Nb1 Ta1 W2 [P2/m] by LAK -> electronic density of states near the Fermi level (within about 0.4 eV) 0.690 states/eV per atom
CuI (copper(I) iodide) [P3m1], freestanding sheet, 2 layers by PBE+D3(BJ) -> cleavage energy 0.3 J m-2
Al1 B1 N2 [Cm], neutral boron vacancy (site 1 of 3), 36-atom cell by LDA (remark: doubtful: the moment doesn't fit the electron count, so bands are partly filled on this k-mesh) -> total spin moment per cell 1.705 μB, maximum local spin moment 0.572 μB
VS2, neutral S-on-V antisite in a sheet, 36-atom cell, V-rich by PBEsol -> E_form 5.1 eV
Na2NiAlF7 weberite, neutral aluminum vacancy, 44-atom cell, from the pure elements by r2SCAN (remark: doubtful: it includes the strain energy of another functional's geometry) -> E_form 14.6 eV
MoTe2 (molybdenum ditelluride), substitutional bismuth on the tellurium site in a sheet, 1 in 24 by PBEsol -> energy of substitution 1.5 eV
Cd3 Hg1 Mg2 Te6 [C2] by PBEsol -> cell volume per atom 34 Å³/atom
face-centered cubic zirconium(001) surface, 6.7 Å film by WC -> WF 3.8 eV [measured: Zr (P63/mmc): work function 4.2 eV]
Cd1 Mn1 S2(100) surface [Pmn21], 8.2 Å film by PBEsol -> maximum local spin moment 4.232 μB
Ruddlesden-Popper barium orthostannate(001) surface, 6.6 Å film by PBE -> ionization potential 3.1 eV
SnPtSe3S, sheet by PBE -> formation energy from the elements -0.4 eV/atom
Mo1 Se4 W1, freestanding sheet by HSE06@PBE -> electron affinity (EA) 3.3 eV
Au2 P2 Pb1 [Cmcm], substitutional tin on the phosphorus site, 1 in 12 by PBE -> energy of substitution 0.8 eV
Al4 Mg1 O8 Zn1 [F-43m], neutral oxygen vacancy (next to 3 Al and 1 Zn), 28-atom cell by HSE06@PBE -> theoretical width of the largest electronic gap close to EF 3.486 eV, theoretical HOMO-LUMO gap 3.486 eV
Cd5 Se1 Te4 [R3m], substitutional antimony on the tellurium site (site 1 of 4), 8.33% Sb by PBEsol -> unit cell dimension a 4.536 Å, lattice constant c 55.54 Å, average distance from the impurity site to the 4 nearest atoms 2.741 Å, ΔV_atom/V_atom -0.287 %
Fe1 Mn1 P2 S6 [C2] by rev-vdW-DF2 -> magnetic moment per atom 0.8 μB/atom
GeSe2 (germanium diselenide) [P3121] by PW91 -> theoretical band gap 0.9 eV [measured: GeSe2 (amorphous): optical gap 2.2 eV (optical absorption)]
Pb7 S6 Se1(100) surface [C2/m], 8.6 Å film by PBE -> ionization potential 4.7 eV
Al4 P1 Sb3 [P-43m], neutral aluminum vacancy, 32-atom cell, from the pure elements by PET-OMat-S (machine-learned potential) -> E_form 2.6 eV
Co1 I1 Ni1 Sb1(11-20) surface [P3m1], 5.9 Å film by PBE (remark: doubtful: it includes the strain energy of another functional's geometry) -> E_surf 0.5 J m-2
As1 Ga2 In1 P2 [P4mm] by PET-OMAD-S (machine-learned potential) -> arithmetic mean of the Voigt and Reuss shear moduli 30.01 GPa, modulus of elasticity (Hill average) 78.34 GPa, elastic stiffness constant C11 134.2 GPa, elastic stiffness constant C12 62.71 GPa, elastic stiffness constant C13 31.59 GPa, elastic stiffness constant C33 99.08 GPa
Au1 Sb2 Sn2 [Aea2] by r2SCAN -> theoretical band gap 0.0 eV
1H-CaAlSi [P-6m2], (11-20) surface, 6.3 Å film by PBE+D3 (remark: doubtful: it includes the strain energy of another functional's geometry) -> E_surf 1.2 J m-2
KCuS2 [Cmcm] by PET-MAD-S 1.6 (machine-learned potential) -> cell volume per atom 29 Å³/atom
Na4 O8 S1 Se1 [F222], substitutional chlorine on the oxygen site (4-fold site), 1 in 16 by r2SCAN+D3(BJ)-ATM -> total spin moment per cell 1 μB, maximum local spin moment 0.216 μB
Bi1 Sb1 Se1 Te2 [Pm] by PBE+D3(BJ) (remark: doubtful: the gap is so narrow that the bands may be inverted) -> reciprocal of the direction-averaged inverse hole effective mass 0.088 m0
L10 NiFe [P4/mmm], substitutional manganese on the iron site, 1 in 16 by PBEsol -> unit cell dimension a 2.469 Å, lattice constant c 3.533 Å, average distance from the impurity site to the 12 nearest atoms 2.486 Å, ΔV_atom/V_atom -0.026 %
Ta1 W1 [Ama2] by PBE -> cell volume per atom 18 Å³/atom
In (indium), thin (001)-oriented layer, about 7 Å thick by PBEsol -> electronic density of states near the Fermi level (within about 0.2 eV) 0.556 states/eV per atom
N3 Ta1 W2 [R32] by WC (remark: doubtful: it includes the strain energy of another functional's geometry) -> formation energy from the elements -0.6 eV/atom
Sn2Si3CGe4 [Cm], (010) surface, 3.9 Å film by PW91 -> theoretical band gap 0.7 eV
ThRh2 [P63/mmc] by MACE-MPA-0 (machine-learned potential) -> cell volume per atom 19 Å³/atom [measured: volume 18.09 Å³/atom (diffraction)]